Calculated properties

Compound & Symmetry & Case & Functional & Remark & Result & measured \\
\hline
ZnSiN2 & R-3m & - & mBEEF & - & electron effective mass 0.43 m_e & - \\
CaMgCu & P4/nmm & - & r²SCAN & - & resistivity from phonons at 300 K (in the basal plane) 7.295 μΩ cm; resistivity from phonons at 300 K (along c) 15.69 μΩ cm; electron-phonon coupling constant λ 0.256; electrons' mean free path at 300 K 13.82 nm & - \\
InLiSe2 & P-4m2 & - & GGA-PBEsol & - & electron effective mass 0.15 m_e & - \\
Sn2HfO4 & P42/mbc & - & RS-DDH & - & calculated smallest direct gap 3.102 eV & - \\
NaCl-type BaO & - & - & r²SCAN & - & shear modulus (Hill average) 37.31 GPa; Young's modulus (Hill average) 96.19 GPa; elastic constant C11 132.0 GPa; elastic constant C12 48.01 GPa; elastic constant C44 34.48 GPa; highest zone-centre vibration of the computed cell 189.8 cm⁻¹ & shear modulus = 35.37 GPa (rock salt, 298 K, adiabatic, Hill average of single-crystal constants, ultrasonic pulse), C11 = 126 GPa, C12 = 50 GPa (experimental value quoted from Madelung's handbook), C44 = 33.7 GPa (experimental value quoted from Madelung's handbook) \\
NiCo4 & Immm & - & r²SCAN+rVV10 & - & volume 10.6 Å³/atom & - \\
SnAg2BaS2Se2 & C2 & - & vdW-DF3-opt1 & doubtful: it includes the strain energy of another functional's geometry & formation energy -0.80 eV/atom & - \\
Cu2Ir2W3Mo & C222 & - & r²SCAN+SOC & - & density of states within about 0.4 eV of the Fermi level 0.844 states/eV per atom; energy of mixing from W2IrCu and Mo2IrCu in the I4/mmm structure -2.282 meV/atom & - \\
AuAsSe4 & P-1 & - & PET-OMat-S+D3(BJ) (machine-learned potential) & - & shear modulus (Hill average) 9.04 GPa; Young's modulus (Hill average) 23.23 GPa; highest zone-centre vibration of the computed cell 287.6 cm⁻¹; Poisson's ratio (Hill average) 0.284 & - \\
ZnSrMgN2 & I4mm & - & r²SCAN & - & density 4.199 g/cm³; mean distance to the nearest neighbour 2.003 Å; lattice constant a 3.629 Å; lattice constant c 12.33 Å; mean distance from the Mg site to its 5 nearest neighbours 2.502 Å & - \\
ScY3Sr2O8 & Pmn21 & - & GGA-PBEsol & - & bulk modulus 123 GPa & - \\
PbGeSi4 & Cm & - & r²SCAN & - & density 4.672 g/cm³; mean distance to the nearest neighbour 2.405 Å; lattice constant a 13.35 Å; lattice constant b 4.025 Å; lattice constant c 5.737 Å; β of the conventional cell 115.3 ° & - \\
CdZn5S2Se4 & P1 & - & HISS+SOC & - & electron effective mass 0.16 m_e & - \\
TaNiSi & P-6m2 & - & r²SCAN+rVV10 & doubtful: it includes the strain energy of another functional's geometry & formation energy -0.54 eV/atom & - \\
NiCuAl2 & P3m1 & - & GGA-PBEsol & - & resistivity at 300 K 7.9 μΩ cm & - \\
antifluorite Li2Te & - & -1.5% isotropic strain within the (001) plane & r²SCAN & - & energy relative to the unstrained cell 1.807 meV/atom; mean in-plane stress, positive in tension -0.852 GPa & - \\
SnCeO4 & P4/mmm & -1.5% isotropic strain within the (001) plane & SevenNet-l3i5 (machine-learned potential) & - & lowest optical phonon at the zone centre (negative if imaginary) -182.4 cm⁻¹ & - \\
CoRhP & P4/nmm & - & r²SCAN+rVV10 & - & density of states within about 0.2 eV of the Fermi level 0.730 states/eV per atom & - \\
Hg2Mg2Se3Te & R3m & under biaxial strain of +2% in the (11-20) plane, other dimensions fixed & r²SCAN & - & mean distance to the nearest neighbour 2.663 Å; shortest distance from Se to its first shell of neighbours 2.612 Å; longest distance from Se to its first shell of neighbours 2.731 Å & - \\
PtCoO2 & R-3m & +3% biaxial strain in the (10-10) plane, other dimensions held & r²SCAN+SOC & - & mean Fermi velocity 5.871 10⁵ m/s; energy relative to the unstrained cell 36.71 meV/atom; mean in-plane stress, positive in tension 17.75 GPa & - \\
Ni3W & Pm-3m & - & HSE & - & magnetic moment 0.53 μB/atom & - \\
MgHfSiO5 & Cc & at 8 GPa & GGA-PBEsol & - & volume 11.4 Å³/atom & - \\
MoTi2Sb & P4/mmm & - & optB88-vdW & without LO-TO splitting & highest zone-center phonon 262 cm-1 & - \\
InPtV6 & Pm-3 & - & r²SCAN & - & volume 14.3 Å³/atom & - \\